DFT results

[HSE06] rhombohedral Ta3TiC4 (space group R-3m, #166): calculated band gap = 0.00 eV
[PBEsol+D3(BJ)] SrSbAsO6 (space group P312), (11-20) surface, 10.2 Å film: calculated band gap = 2.52 eV
[optB88-vdW] tetragonal ordered MgIn0.8Al0.2 (space group P4/mmm, #123): calculated band gap = 0.00 eV
[PBEsol+DMFT] tetragonal Ca2RhN2(001) slab (space group I4/mmm, #139), film thickness 6.1 Å: calculated band gap = 0.00 eV
[HSEsol] monoclinic BaSbAsP (space group C2, #5): calculated band gap = 0.00 eV
[PBEsol] orthorhombic Sc2SbSe(100) slab (space group Pnma, #62), film thickness 6.8 Å: calculated band gap = 0.00 eV
[HSE06] tetragonal TaNi (space group P4/nmm, #129): calculated band gap = 0.00 eV
[HSEsol] monoclinic Au3Cu7(100) slab (space group C2/m, #12), film thickness 19.9 Å: calculated band gap = 0.00 eV
[optB88-vdW] Ba3SrIn4P4 (space group I4mm): calculated band gap = 0.00 eV
[HSE12s+SOC] L21 TiNi2Sn(110) slab, film thickness 8.5 Å: calculated band gap = 0.00 eV [measured: bulk TiNi2Sn (Heusler, Fm-3m): band gap 0 eV (a metal, no gap)]
[HSE12s] triclinic Lu4Hf3O12 (space group P-1, #2): calculated band gap = 6.49 eV
[HSE06] triclinic CoPd2Ge5Sb3 (space group P1, #1): calculated band gap = 0.00 eV
[HSE06] RhSn (space group P63/mmc), (11-20) surface, 7.8 Å film: calculated band gap = 0.00 eV
[HSEsol] Co5Pt2 (space group C2/m): calculated band gap = 0.00 eV
[HSE06] MnFe4Al3 (space group P4/mmm), (110) surface, 7.9 Å film: calculated band gap = 0.00 eV
[r2SCAN] rhombohedral BaPdCuSi(11-20) slab (space group R3m, #160), film thickness 4.2 Å: calculated band gap = 0.00 eV
[PBEsol] monoclinic Y2NiF8(110) slab (space group C2/m, #12), film thickness 5.5 Å: calculated band gap = 1.31 eV
[r2SCAN] Pd2AuZn, thin (110)-oriented layer, thickness t ≈ 9 Å: calculated band gap = 0.00 eV
[HSE06] Ag4In (space group R-3m), (0001) surface, 11.7 Å film: calculated band gap = 0.00 eV
[HSE06] monoclinic ZrTiN(010) slab (space group C2/m, #12), film thickness 4.7 Å: calculated band gap = 0.00 eV
[HSE06] trigonal Ca2PbBr6(10-10) slab (space group P-31m, #162), film thickness 12.6 Å: calculated band gap = 4.64 eV
[HSE06] Cd2Zn3S2Se3 (space group R3m), (11-20) surface, 6.0 Å film: calculated band gap = 2.77 eV
[HSE06] rhombohedral Ta2Nb3Ni (space group R-3m, #166): calculated band gap = 0.00 eV
[HISS] orthorhombic Sc2Te3(010) slab (space group Immm, #71), film thickness 11.5 Å: calculated band gap = 1.58 eV
[r²SCAN+D4] tetragonal Li2O(100) slab (space group P42/mnm, #136), film thickness 10.7 Å: calculated band gap = 2.54 eV [measured: bulk Li2O (Fm-3m): band gap 8.0 eV]
[DD-r²SCANH] rhombohedral Sr2MgV2O8 (space group R-3m, #166): calculated band gap = 6.31 eV
[r2SCAN] orthorhombic Cd3Se2Te(010) slab (space group Imm2, #44), film thickness 19.8 Å: calculated band gap = 1.22 eV
[BLYP+D3(BJ)] hexagonal AlSe (space group P63mc, #186), 2D form, 4-layer-thick film: calculated band gap = 1.34 eV
[HSE06] double perovskite NaBa2O6I(110) slab, film thickness 8.8 Å: calculated band gap = 3.92 eV
[HISS] Ru3Ga (space group P63/mmc): calculated band gap = 0.00 eV
[HISS] MgTl2Cl4 (space group C2/m), (001) surface, 15.1 Å film: calculated band gap = 4.78 eV
[HSE06] hexagonal KCuTe (space group P63/mmc, #194): calculated band gap = 1.60 eV